First-principles data

| formula | space group | system | method | remark | result | experiment |
|---|---|---|---|---|---|---|
| BaBi2Al2O7 | R32 | -0.75% biaxial strain in the (0001) plane | r2SCAN meta-GGA | - | cell volume per atom 17.6 Å3/atom | - |
| V | Pm3̄n | - | DFT (PBEsol) | - | cell volume per atom 13.2 Å3/atom | V (Im-3m): volume = 13.83 Å³/atom (diffraction) |
| Hf2Ti2SSe7 | P3m1 | - | optB86b-vdW | - | cell volume per atom 22.8 Å3/atom | - |
| W₃VCN | Imm2 | - | MS-PBEl | - | cell volume per atom 11.7 Å3/atom | - |
| Fe₂Sb₂O₇ | C2/m | - | WC | not the ground state | density of states within about 0.4 eV of the Fermi energy 0.483 states/eV per atom; spin polarization near E_F -87.27 %; maximum local spin moment 3.631 Bohr magnetons | - |
| Zr₂CoSi₂ | C2/m | +1.6% uniaxial strain along [010] | r2SCAN+rVV10 | - | cell volume per atom 15.9 Å3/atom | - |
| Si5C2Ge2Sn | R3m | - | DFT-LDA | doubtful: it includes the strain energy of another functional's geometry | formation energy from the elements 0.46 eV/atom | - |
| Rb₄IrO₄ | C2/m | - | r2SCAN+rVV10 | - | theoretical electronic band gap 0.91 eV | - |
| ordered Ga₀.₅Al₀.₅P | I4̄2d | - | PBEsol on HSE06 bands with spin–orbit coupling | - | electron mobility averaged over all directions at 300 K 345.0 cm2/V·s; μ_e in the basal plane at 300 K 361.9 cm2/V·s; μ_e along c at 300 K 311.1 cm2/V·s; 300 K hole mobility μ_p, avg. over crystal directions 151.7 cm2/V·s; μ_h (⊥ c, 300 K) 151.4 cm2/V·s; c-axis μ_p at 300 K 152.2 cm2/V·s | - |
| ordered HgS₀.₅Se₀.₅ | P4̄m2 | - | r2SCAN meta-GGA | - | cell volume per atom 27.8 Å3/atom | - |
| HfNi₃ | Pm3̄m | - | DFT (PBEsol) | - | bulk modulus K 201 GPa | - |
| NbRuIrCo | Pmmm | +1.6% biaxial strain in the (001) plane, other dimensions held | r2SCAN meta-GGA | - | mean nearest-neighbour (NN) spacing 2.714 Å; shortest Nb–neighbor distance in the first coordination shell 2.714 Å; distance from Nb to its farthest first-shell neighbor 2.725 Å | - |
| TiNb₂Si₂ | P4/mbm | - | DFT-LDA | - | theoretical electronic band gap 0.00 eV | - |
| SnTe₂ | P6₃/mmc | on the lattice of TiTe2 | HSE12 | - | theoretical electronic band gap 0.00 eV | - |
| MoTlOCl₄ | C2 | -0.75% biaxial strain in the (100) plane | optB86b-vdW+U | - | net spin moment 0.14 Bohr magnetons per atom | - |
| Cu2ZnSnSe3Te | Cm | +1.2% biaxial strain in the (001) plane | r2SCAN+SOC | - | density of states within about 0.2 eV of the Fermi energy 0.041 states/eV per atom | - |